Computed values

| crystal | space group | case | functional | remark | result | measured |
|---|---|---|---|---|---|---|
| Hf2Ti5N7 | C2/m | C2/m order with 43% unlike pairs | r2SCAN meta-GGA | - | energy of formation -1.97 eV per atom | - |
| Ti2SiGe3 | Pc | - | r2SCAN meta-GGA | - | volume 15.4 Å³ per atom | - |
| cubic CaF2 | - | - | DFT-LDA | - | lowest optical phonon at the zone centre (negative if imaginary) 282.8 cm⁻¹; mean electronic relative permittivity 2.359; long-wavelength refractive index (mean over directions) 1.536; birefringence (extraordinary less ordinary index) 0.000 | electronic permittivity 2.056 (at visible frequencies), refractive index 1.434 (fluorspar, at 589 nm); CaF2 (Fm-3m): size of the birefringence 0.0025 (evaporated film, from columnar microstructure, optic axis normal to film) |
| Ge2SiN4 | Cc | +1.2% biaxial strain in the (001) plane | PET-OMAD-S+D3(BJ) (machine-learned potential) | - | volume 10.7 Å³ per atom | - |
| ordered Sn0.75Si0.25C | P-43m | - | HSE06 hybrid DFT | - | calculated band gap 2.40 eV | - |
| rock-salt LaN | Fm-3m | +3% biaxial strain in the (001) plane, other dimensions held | GGA-PBEsol | - | energy relative to the unstrained cell 26.37 meV/atom; mean in-plane stress, positive in tension 7.683 GPa | - |
| ordered In0.5Al0.5Sb | R3m | - | GGA-PBE | - | volume 33.1 Å³ per atom | - |
| cubic perovskite O3SrTi | - | Pmmm initial structure | DFT-LDA | - | density 5.291 g/cm³; mean distance to the nearest neighbour 2.091 Å; lattice constant a 3.862 Å; shortest distance from Ti to another atom 1.931 Å | density 5.12 g/cm³ (293 K), a = 3.905 Å (perovskite, 298 K) |
| CCaGeO | P3m1 | - | rSCAN | - | density of states within about 0.2 eV of the Fermi level 0.925 states/eV per atom; mean Fermi velocity 1.716 10⁵ m/s | - |
| AlBFe3 | Pm-3m | - | GGA-PBE | - | volume 11.1 Å³ per atom | - |
| alpha-N4Si3 | - | ε_biax = +0.5% in the (11-20) plane | GGA-PBEsol | - | lattice constant a 7.794 Å; lattice constant c 5.662 Å; density 3.142 g/cm³; mean distance to the nearest neighbour 1.735 Å; shortest distance from N to its first shell of neighbours 1.729 Å; longest distance from N to its first shell of neighbours 1.758 Å | unstrained N4Si3 (α, P31c): a = 7.75, c = 5.618 Å, density 3.2 g/cm³ (ceramic, hot pressed) |
| F2Pb | Fm-3m | - | WC | - | calculated smallest direct gap 4.462 eV | band gap 5.0 eV (CaF2 type, approximate) |
| Cr2Nb | P63/mmc | - | GGA-PBE | - | density 7.798 g/cm³; mean distance to the nearest neighbour 2.568 Å; lattice constant a 4.900 Å; lattice constant c 8.066 Å; mean distance from the Cr site to its 6 nearest neighbours 2.464 Å | density 7.6 g/cm³ (C14), a = 4.93, c = 8.12 Å (experimental value quoted from Pearson's Handbook) |
| InAlP2 | P3m1 | on the lattice of GaAlP2 | GGA-PBEsol | - | lowest optical phonon at the zone centre (negative if imaginary) 43.78 cm⁻¹; mean electronic relative permittivity 9.109 | - |
| Bi2O2S | I4/mmm | - | PET-OMAD-S (machine-learned potential) | doubtful: the cell is unstable against strain in DFT | shear modulus (Hill average) 16.75 GPa; Young's modulus (Hill average) 47.32 GPa; elastic constant C11 157.4 GPa; elastic constant C12 80.28 GPa; elastic constant C13 55.31 GPa; elastic constant C33 125.7 GPa | - |
| TaSiC2 | R3m | - | vdW-DF-cx | - | calculated band gap 0.00 eV | - |
| NaCuSe | P4/nmm | - | GGA-PBEsol | - | shear modulus (Hill average) 22.56 GPa; Young's modulus (Hill average) 58.13 GPa; elastic constant C11 94.74 GPa; elastic constant C12 16.72 GPa; elastic constant C13 30.49 GPa; elastic constant C33 68.07 GPa | - |
| CsO6Rb2V3 | P1 | - | r2SCAN meta-GGA | - | calculated gap between filled and empty bands at the mesh's k-points, which can be wider than the band gap (0 if under 0.1 eV) 0.48 eV | - |
| In | I41/amd | - | GGA-PBEsol | - | density of states within about 0.2 eV of the Fermi level 0.533 states/eV per atom; mean Fermi velocity 13.12 10⁵ m/s | - |
| TaNbN2 | P-6m2 | P-6m2 order with 50% unlike pairs | GGA-PBEsol | - | volume 10.4 Å³ per atom | - |
| Ba2YNbO6 | Fm-3m | -1.5% uniaxial strain along [111] | MACE-MPA-0 (machine-learned potential) | without LO-TO splitting | top optical phonon 777 cm⁻¹ | unstrained Ba2YNbO6 (Fm-3m): highest zone-centre phonon 806 cm⁻¹ (powder, Raman) |
| hcp Ag | - | (10-10) plane strained biaxially by +2.4%, remaining dimensions unchanged | WC | - | calculated band gap 0.00 eV | unstrained Ag (phase not stated): band gap 0 eV (a metal, no gap) |
| CdNiV2O6 | P1 | - | r2SCAN meta-GGA | - | largest spin moment on one atom 1.670 μB | - |
| BiLiO3 | R-3c | ε_biax = -2% in the (0001) plane | BLYP | - | calculated band gap 0.62 eV | unstrained BiLiO3 (Pccn): band gap 1.63 eV |
| HfMoSe2Te2 | P2/m | - | GGA-PBEsol | doubtful: it relaxed to a cell whose proportions differ from the given one's by over 8% | volume 23.6 Å³ per atom | - |
| YAlO3 | R-3c | +1.5% biaxial strain in the (0001) plane | DFT-LDA | - | energy relative to the unstrained cell 7.050 meV/atom; mean in-plane stress, positive in tension 7.503 GPa | - |
| Mg3B2VO8 | Pmc21 | - | PBE+U | - | volume 9.9 Å³ per atom | - |
| CsCl-type RuTi | - | ε_biax = -0.8% in the (001) plane | GGA-PBEsol | - | density of states within about 0.2 eV of the Fermi level 0.256 states/eV per atom; mean Fermi velocity 7.133 10⁵ m/s | - |
| hexagonal LiSbZn | P63mc | under 1.5 GPa | r²SCAN+rVV10 | - | volume 19.5 Å³ per atom | - |
| KInSe2 | I-42d | +2% biaxial strain in the (001) plane | GGA-PBE | - | calculated band gap 1.26 eV | KInSe2 (C2/c): optical gap 2.71 eV (at an unstated temperature, from a Tauc plot of absorption, on a film) |
| ordered Ta0.5Nb0.5 | P21/m | - | GGA-PBEsol | - | lattice constant a 2.837 Å; lattice constant b 4.621 Å; lattice constant c 5.453 Å; density 12.92 g/cm³; mean distance to the nearest neighbour 2.818 Å; β of the conventional cell 100.1 ° | - |
| ordered Ge0.5Si0.5O2 | P21/c | uniaxially strained by +0.75% along [001] | PET-OMAD-S (machine-learned potential) | - | volume 8.6 Å³ per atom | - |